Formula; Space group; System; Theory; Remark; Theoretical E_g^dir [eV]; observed
YLuTa2O8; P2, No. 3; biaxially strained by +3% in the (001) plane; DFT (PBE); -; 4.458; -
ScInY2O6; R3, No. 146; -; HSEsol; -; 5.532; -
O3-NaRhO2; -; -; DFT (PBE); -; 1.451; band gap = 1.8 eV (298 K, UV-vis diffuse reflectance)
LuTaO4; Pmn2_1, No. 31; -; PBE0@PBE; -; 7.196; -
GaSbSe3; -; sheet; RPBE; -; 1.064; -
zincblende HfC; F-43m, No. 216; -; GW (G0W0 from PBE); doubtful: the step to a band edge, which was taken from another method's bands, may not hold here; 0.496; -
tetragonal SrHfO3; I4/mcm; -; LAK; -; 4.938; SrHfO3 (Pnma): band gap = 6.1 eV (film, spectroscopic ellipsometry)
ordered In0.25Ga0.75Se; P3m1, No. 156; -; DFT (LDA); -; 0.316; -
Ta2O5; Cmmm, No. 65; P2/m before relaxation; RPBE; -; 2.769; Ta2O5 (Amm2): band gap = 4.0 eV (powder, diffuse reflectance)
hexagonal GeSb4Te7; -; +2% (0001) biaxial strain, out-of-plane dimension fixed; DFT (LDA); doubtful: the gap is so narrow that the bands may be crossed or inverted; 0.111; -
Ga4AlBN6; P3m1; -; DFT (PBEsol); -; 2.430; -
BiSb5Te9; -; sheet; HSE06@PBE; -; 1.294; -
Ge2As2STe4; R3m; +1% biaxial strain in the (0001) plane; hybrid DFT (HSE06); -; 0.671; -
ordered W0.25Mo0.75O3; Pm, No. 6; -; DFT (LDA); -; 2.187; -
Sr2ZrTiO6; P4/mmm; -; DFT (r2SCAN); -; 2.558; -
ordered SnS0.6Se1.4; P3m1, No. 156; biaxially strained by -3% in the (0001) plane; DFT (LDA); -; 0.815; -
Pb2SnTiO6; Pmm2, No. 25; -; hybrid DFT (HSE06); -; 3.423; -
Cd7S5Se2; I-4m2, No. 119; -; DFT (PBEsol); -; 0.747; -
InAlN2; I-42d; +1.2% biaxial strain in the (001) plane; WC; -; 1.355; Al0.5In0.5N (alloy, wurtzite, P63mc): optical gap = 2.56 eV (film, sputtered on sapphire, degenerate n-type 10^20-10^21 cm-3, Burstein-Moss shifted)
GaAl2B2As5; Imm2; -3% uniaxial strain along [100]; mBJ; -; 0.906; -
AgAl5Se8; F-43m, No. 216; biaxially strained by -3% in the (001) plane; HSE06@PBE; -; 1.786; -
Bi2SSeTe; -; atomically thin sheet, in-plane ε_xx = ε_yy = -0.75%; HSE03; -; 1.773; -
NaBiTi2O6; P4mm, No. 99; -; GW (G0W0 from PBE); -; 4.159; Na0.5Bi0.5TiO3 (alloy, R3c): optical gap = 3.03 eV (ceramic, direct-gap Tauc extrapolation, UV-visible Tauc plot)
InGaN2; P-4m2; -; GW (G0W0 from PBE); -; 0.895; In0.5Ga0.5N (alloy, wurtzite, P63mc): band gap = 1.75 eV (film, 295 K, optical absorption)
ZrSiC2; P6_3mc, No. 186; biaxially strained by +1.5% in the (0001) plane; PBE0; -; 2.337; -
ordered Mg0.5Cd0.5Te; P3m1, No. 156; -; DFT (LDA); -; 1.162; -
Zn3S2Te; I-4m2, No. 119; -; HSE03; -; 1.867; -
LiCl; P63mc; -0.8% biaxial strain in the (0001) plane; HSE06@PBE; -; 7.368; unstrained LiCl (NaCl structure, Fm-3m): band gap = 9.5 eV (approximate value)
PbCl2; -; atomically thin sheet, uniaxial strain of +1% parallel to the shortest primitive vector; hybrid DFT (HSE06); -; 4.747; -
CsTlAs2F12; P-1, No. 2; biaxially strained by -2.4% in the (001) plane; HSE06@PBE; -; 6.394; -
SnSiC2; P-4m2; -; HSE06@PBE; -; 2.769; -
Sc8AlInN10; R-3m, No. 166; pressurized to 12 GPa; DFT (PBEsol); -; 1.023; -